Computed values

With r2SCAN, we obtain for the point defect Cl_Te in rhombohedral Cd2Zn2S3Te in R3m (substituted fraction x = 1/4) a lattice constant a of 3.956 Å, a lattice constant c of 41.85 Å, a mean distance from the doped site to its 4 nearest neighbours of 2.842 Å and a change in volume per atom of -3.489 %.

With r2SCAN, we obtain for the point defect Ni_Cu in cubic Ba2IrCuO6 in Fm-3m (substituted fraction x = 1/4) a lattice constant a of 8.059 Å, a mean distance from the doped site to its 6 nearest neighbours of 2.081 Å and a change in volume per atom of -0.264 %.

With r2SCAN, we obtain for the point defect C_O in cubic Sc3SnO in Pm-3m (substituted fraction x = 1/8) a lattice constant a of 4.443 Å, a mean distance from the doped site to its 6 nearest neighbours of 2.221 Å and a change in volume per atom of 0.664 %.

With r2SCAN, we obtain for cubic Ba2LuWO6 in Fm-3m a lattice constant a of 8.325 Å.

With r2SCAN, we obtain for Ti4SnSiN2 in P-6m2 a lattice constant a of 3.047 Å and a lattice constant c of 13.22 Å.

Calculations on the point defect Mn_Co (site 1 of 3) in monoclinic FeCo3B4 in Pm (substituted fraction x = 1/12) with r2SCAN yield a lattice constant a of 3.932 Å, a lattice constant b of 3.002 Å, a lattice constant c of 5.245 Å, a mean distance from the doped site to its 7 nearest neighbours of 2.156 Å and a change in volume per atom of 0.805 %.

Calculations on tetragonal Sc2NiAl4Si2 in I4/mmm with r2SCAN yield a lattice constant a of 3.992 Å, a lattice constant c of 18.59 Å, a density of 3.507 g/cm³, a mean distance to the nearest neighbour of 2.524 Å and a shortest distance between two atoms of 2.394 Å.

Calculations on Sb substituting for Bi (next to 3 Al and 1 Ga) in GaAlBi2 in R3m (1 in 14) with r2SCAN yield a lattice constant a of 4.489 Å, a lattice constant c of 21.98 Å, a mean distance from the doped site to its 4 nearest neighbours of 2.688 Å and a change in volume per atom of -0.708 %.

With r2SCAN, we obtain for the point defect Si_Al in triclinic Cs2Al2P2O9 in P-1 (substituted fraction x = 1/4) a lattice constant a of 4.938 Å, a lattice constant b of 7.133 Å, a lattice constant c of 8.369 Å, a mean distance from the doped site to its 4 nearest neighbours of 1.634 Å and a change in volume per atom of 4.149 %.

Calculations on K substituting for Ca in CsCaP in P4/nmm (1 in 8) with r2SCAN yield a lattice constant a of 5.117 Å, a lattice constant c of 8.133 Å, a mean distance from the doped site to its 4 nearest neighbours of 3.105 Å and a change in volume per atom of 1.751 %.

With r2SCAN, we obtain for GeS2 in I-42d a lattice constant a of 5.680 Å and a lattice constant c of 9.013 Å. Experimentally, it has a = 5.48, c = 9.14 Å (II).

With r²SCAN+D3(BJ), we obtain for the point defect Pb_In (site 1 of 2) in rhombohedral In3Te4 in R-3m (substituted fraction x = 1/12) a lattice constant a of 4.296 Å, a lattice constant c of 41.10 Å, a mean distance from the doped site to its 6 nearest neighbours of 3.135 Å and a change in volume per atom of 1.147 %.

Calculations on tetragonal Zr4GeSi in P4/mcc with r2SCAN yield a lattice constant a of 6.654 Å and a lattice constant c of 5.345 Å.

With r2SCAN, we obtain for orthorhombic magnesium tetraboride in Pnma a lattice constant a of 5.482 Å, a lattice constant b of 4.380 Å and a lattice constant c of 7.398 Å. In experiments on it, a = 5.464, b = 4.428, c = 7.472 Å (diffraction, on the paper's own axes).

With r2SCAN, we obtain for the point defect Hg_In in cubic AuInSn in F-43m (substituted fraction x = 1/8) a lattice constant a of 6.626 Å, a mean distance from the doped site to its 4 nearest neighbours of 2.924 Å and a change in volume per atom of -0.270 %.

With r2SCAN, we obtain for trigonal InGa2As3 in P31m a lattice constant a of 7.100 Å and a lattice constant c of 6.753 Å.

Calculations on Zn substituting for Cu in Cu3VSe4 in P-43m (1 in 12) with r2SCAN yield a lattice constant a of 5.611 Å, a mean distance from the doped site to its 4 nearest neighbours of 2.439 Å and a change in volume per atom of 1.435 %.

Calculations on a (110) film of Y3Pt2Ni (about 12 Å thick ({110} on the underlying cubic axes)) with PBEsol yield a lattice constant a of 4.830 Å, a lattice constant b of 10.25 Å, a mean distance to the nearest neighbour of 2.826 Å and a height between the outermost atoms of 9.857 Å.

Calculations on RbIn4 in I4/mmm with r2SCAN yield a lattice constant a of 4.928 Å and a lattice constant c of 12.75 Å.

With r2SCAN, we obtain for the point defect Pd_Co in rhombohedral Nb2Fe3Co in R-3m (substituted fraction x = 1/4) a lattice constant a of 4.892 Å, a lattice constant c of 12.01 Å, a mean distance from the doped site to its 6 nearest neighbours of 2.522 Å and a change in volume per atom of 1.472 %.

With r2SCAN, we obtain for In substituting for Zn in Cd3ZnS3Se in Amm2 (1 in 4) a lattice constant a of 4.150 Å, a lattice constant b of 8.286 Å, a lattice constant c of 11.75 Å, a mean distance from the doped site to its 4 nearest neighbours of 2.639 Å and a change in volume per atom of 2.521 %.

With r2SCAN, we obtain for tetragonal Sc8Ta in I4/mmm a lattice constant a of 9.684 Å, a lattice constant c of 4.570 Å, a density of 4.189 g/cm³, a mean distance to the nearest neighbour of 3.087 Å and a shortest distance between two atoms of 3.043 Å.

Calculations on the point defect Hg_Cd in cubic Rb2MgCdF6 in Fm-3m (substituted fraction x = 1/4) with HSE06 yield a lattice constant a of 8.531 Å, a mean distance from the doped site to its 6 nearest neighbours of 2.286 Å and a change in volume per atom of 1.010 %.

With r2SCAN, we obtain for Y2CoSi2 in C2/m a lattice constant a of 10.43 Å, a lattice constant b of 4.151 Å, a lattice constant c of 9.995 Å, a density of 5.150 g/cm³, a mean distance to the nearest neighbour of 2.583 Å and a β of the conventional cell of 119.2 °.